First-principles data

Crystal, Symmetry, Method, Volume [Å³/atom], expt.
BaCO₃, C2/m, PBEsol, 15.6, BaCO3 (Pnma): volume 15.19 Å³/atom (diffraction)
Hf₉Mo₄Fe, P6₃/mmc, PBE, 19.6, -
B2 MgAg, Pm3̄m, MACE-MPA-0 (machine-learned potential), 18.5, volume 17.64 Å³/atom (diffraction)
NbS₂, P3̄m1, PBE+D3(BJ), 18.2, -